Simulation summary

Crystal  Space group  System  experimental value  Method  Remark  Calculated band gap [eV]
1T-SnSe2  -  two-dimensional crystal, 4 layers  bulk SnSe2 (CdI2 type (C6), P-3m1): band gap = 1.0 eV (indirect)  HSE06@PBE  -  1.30
PdNi5  No. 12  (100) slab, 6.2 Å film  -  GGA-PBE  -  0.00
In3Ga2Sb5  No. 5  (100) slab, 10.1 Å film  -  GGA-PBEsol  -  0.78
Ba2ZrS4  No. 139  (100) slab, 4.9 Å film  -  GGA-PBEsol  -  1.74
FeOCl  No. 59  two-dimensional crystal, 1 layer  bulk FeOCl (Pmmn): band gap = 1.9 eV  LDA+U  -  0.99
Li4ICl3  Pm-3m  -  -  rSCAN  -  6.01
In2NP  R3m  -  -  GGA-PBEsol  -  0.00
T2-MgAl2C2  -  (10-11) slab, 7.9 Å film  -  HSE06@PBE  -  2.21
alpha-quartz GeO2  -  -  band gap = 6.6 eV (hexagonal, quartz type)  PBE0@PBE  -  6.07
Hf2NiCu  No. 38  (010) slab, 6.4 Å film  -  optB88-vdW  -  0.00
Li2PdO2  No. 71  -  -  GGA-PBEsol  -  1.19
Zr2SiGe  No. 11  (010) slab, 7.7 Å film  -  LDA  -  0.00
CsMgCl3  -  (11-20)-oriented film, about 7 Å thick (on the ordered crystal's own axes)  -  GGA-PBE  -  4.74
TiSe  -  (100)-oriented film, about 10 Å thick, with S for the outermost Se  -  HSE  -  0.00
alumotantite (AlTaO4)  -  (010) slab, 16.9 Å film  -  GGA-PBEsol  -  3.29
LiNbO3  No. 99  -  LiNbO3 (ferroelectric, R3c): optical gap = 3.78 eV (direct, optical absorption)  GGA-PBE  -  1.87
Al3GaO6  Cm  -  Al3GaO6 (alloy, R-3c): band gap = 7.88 eV (film, XPS energy-loss onset)  LAK  -  4.99
Ag6BiSbSe6  No. 146  -  -  HSE  -  1.42
Ga2AlInAsSb3  No. 8  -  -  vdW-DF-cx  -  0.00
β-Ga2O3  No. 12  (110) slab, 9.0 Å film  bulk Ga2O3 (β, C2/m): band gap = 4.7 eV  PBE0@PBE  doubtful: the cells may differ in a second way, such as a distortion that only some of them made, so their differences needn't come from the stated change  4.20
HfZrTiSiO8  No. 44  -  -  GGA-PBE  -  2.30
Pb6S5Se  P2/m  -  -  GGA-PBE  -  0.44
Na3HF2  No. 12  (001) slab, 12.7 Å film  -  HSE06@PBE  -  4.74
ferroelectric orthorhombic ZrO2  -  (100) slab, 10.4 Å film  bulk ZrO2 (phase not stated): band gap = 5.8 eV  HSE06@PBE  -  5.46
CdHgSeTe  No. 160  (11-20) slab, 6.7 Å film  -  HSE06+D3(BJ)  -  1.69
GaAlAsSb  No. 156  (11-20) slab, 10.6 Å film  -  PBE+D3(BJ)  -  0.98
ZnTe  -  (10-10)-oriented film, about 11 Å thick  -  LDA  -  1.41
Na2LiRh3O6  C2/m  -  -  r2SCAN0  -  4.38
Ta2O5  Cmmm  (010) surface, 19.5 Å film  Ta2O5 (phase not stated): band gap = 4.0 eV (n-type)  SCAN  -  1.27
AuInTe2  R3m  -  -  GGA-PBE  -  0.00
TaSe2  P63/mmc  -  band gap = 0 eV (a metal, no gap)  WC  -  0.00
Hf3Sb  No. 194  (0001) slab, 5.2 Å film  -  GGA-PBEsol  -  0.00